DFT results

When IrCu intermetallic (P-6m2) is calculated with r2SCAN, the density of states within about 0.2 eV of the Fermi energy is 1.134 states/eV per atom, the mean Fermi speed is 3.093 10⁵ m/s, the shear modulus (VRH average) is 93.70 GPa, the VRH-averaged elastic modulus E is 250.8 GPa, the C11 is 457.2 GPa and the C12 is 213.4 GPa.
We ran PBE on bcc V and found that its density of states within about 0.2 eV of the Fermi energy is 1.707 states/eV per atom, its mean Fermi speed is 4.086 10⁵ m/s, its ħω_p (directional average) is 8.425 eV, its ⟨ρλ⟩ (orientational average) is 3.365 10⁻¹⁶ Ω m², its shear modulus (VRH average) is 41.47 GPa and its VRH-averaged elastic modulus E is 115.8 GPa. When it is measured, the plasma energy is 5.2 eV, the shear modulus is 47 GPa (300 K) and the Young's modulus is 127.6 GPa (A2).
We ran AM05 on hcp Ti and found that its density of states within about 0.2 eV of the Fermi energy is 1.082 states/eV per atom, its mean Fermi speed is 2.715 10⁵ m/s, its ħω_p (directional average) is 3.910 eV, its basal-plane Drude plasma energy ħω_p is 3.875 eV, its c-axis Drude plasma frequency is 3.979 eV and its ⟨ρλ⟩ (orientational average) is 11.43 10⁻¹⁶ Ω m². In the lab, it shows a plasma energy of 2.52 eV (Drude fit by eye to infrared optical constants).
We ran PBE+D3 on hcp Ag (P63/mmc) and found that its density of states within about 0.2 eV of the Fermi energy is 0.277 states/eV per atom, its mean Fermi speed is 13.05 10⁵ m/s, its ħω_p (directional average) is 9.098 eV, its basal-plane Drude plasma energy ħω_p is 9.120 eV, its c-axis Drude plasma frequency is 9.055 eV and its ⟨ρλ⟩ (orientational average) is 8.310 10⁻¹⁶ Ω m². As measured, Ag (Fm-3m) has a plasma energy of 9.1 eV (Drude, interband term separate), a plasma energy of 9.2 eV (Drude fit with constant interband permittivity) and a plasma energy of 9.1 eV (Drude model parameter).
We ran r2SCAN on VWGe4 (vanadium tungsten germanide) (P4/mmm) and found that its density of states within about 0.2 eV of the Fermi energy is 0.354 states/eV per atom, its ħω_p (directional average) is 3.569 eV, its basal-plane Drude plasma energy ħω_p is 4.057 eV, its c-axis Drude plasma frequency is 2.301 eV, its ⟨ρλ⟩ (orientational average) is 18.38 10⁻¹⁶ Ω m² and its product of resistivity and electron mean free path in the ab plane is 14.39 10⁻¹⁶ Ω m².
We ran LDA on ordered Nb0.5Ta0.5Mo (Fm-3m) (cell parameters taken from NbWMo2) and found that its density of states within about 0.2 eV of the Fermi energy is 0.554 states/eV per atom and its mean Fermi speed is 8.550 10⁵ m/s.
When VWN (vanadium tungsten nitride) (P4/nmm) is calculated with PBE, the density of states within about 0.2 eV of the Fermi energy is 0.446 states/eV per atom.
When fcc Al is calculated with revPBE, the density of states within about 0.2 eV of the Fermi energy is 0.384 states/eV per atom, the mean Fermi speed is 14.93 10⁵ m/s, the ħω_p (directional average) is 12.32 eV and the ⟨ρλ⟩ (orientational average) is 5.214 10⁻¹⁶ Ω m². Experiment gives it a plasma energy of 14.98 eV and a product of resistivity and mean free path of 7.6 10⁻¹⁶ Ω m² (single crystal, by Fuchs' model, residual resistivity against thickness).
When Pt2Si (I4/mmm) (-3% biaxial strain in the (001) plane) is calculated with revPBE, the density of states within about 0.2 eV of the Fermi energy is 0.254 states/eV per atom, the mean Fermi speed is 11.24 10⁵ m/s, the strain energy is 32.05 meV atom⁻¹ and the mean in-plane stress σ_∥ (positive = tensile) is -10.78 GPa.
We ran PBEsol on NbIr3 (Pm-3m) and found that its density of states within about 0.2 eV of the Fermi energy is 0.389 states/eV per atom, its mean Fermi speed is 6.127 10⁵ m/s, its ħω_p (directional average) is 5.549 eV and its ⟨ρλ⟩ (orientational average) is 12.17 10⁻¹⁶ Ω m².
When Cs2NaVCl6 (cesium sodium vanadium chloride) (Fm-3m) is calculated with PBEsol, the density of states within about 0.2 eV of the Fermi energy is 0.746 states/eV per atom, the spin polarisation in the vicinity of the Fermi level is 100 % and the maximum local spin moment is 1.836 Bohr magnetons.
We ran r2SCAN on Ge2Sn (I41/amd) and found that its density of states within about 0.2 eV of the Fermi energy is 0.042 states/eV per atom.
We ran r2SCAN on TaMo2 intermetallic (I4/mmm) and found that its density of states within about 0.2 eV of the Fermi energy is 0.403 states/eV per atom, its mean Fermi speed is 8.136 10⁵ m/s, its ħω_p (directional average) is 6.941 eV, its basal-plane Drude plasma energy ħω_p is 7.182 eV, its c-axis Drude plasma frequency is 6.434 eV and its ⟨ρλ⟩ (orientational average) is 9.309 10⁻¹⁶ Ω m².
When WNbCSi (Pmm2) (on the lattice of WMoCSi) is calculated with PBEsol, the density of states within about 0.2 eV of the Fermi energy is 0.587 states/eV per atom, the mean Fermi speed is 3.581 10⁵ m/s, the ħω_p (directional average) is 4.683 eV and the ⟨ρλ⟩ (orientational average) is 10.32 10⁻¹⁶ Ω m².
We ran PBEsol on TiRu intermetallic (Pm-3m) (cell parameters taken from ZrRu) and found that its density of states within about 0.2 eV of the Fermi energy is 0.285 states/eV per atom, its ħω_p (directional average) is 3.829 eV and its ⟨ρλ⟩ (orientational average) is 20.44 10⁻¹⁶ Ω m².
We ran PBEsol on MoVC2 (molybdenum vanadium carbide) (P-3m1) and found that its density of states within about 0.2 eV of the Fermi energy is 0.718 states/eV per atom, its mean Fermi speed is 3.154 10⁵ m/s, its ħω_p (directional average) is 5.049 eV, its basal-plane Drude plasma energy ħω_p is 5.058 eV, its c-axis Drude plasma frequency is 5.033 eV and its ⟨ρλ⟩ (orientational average) is 7.266 10⁻¹⁶ Ω m².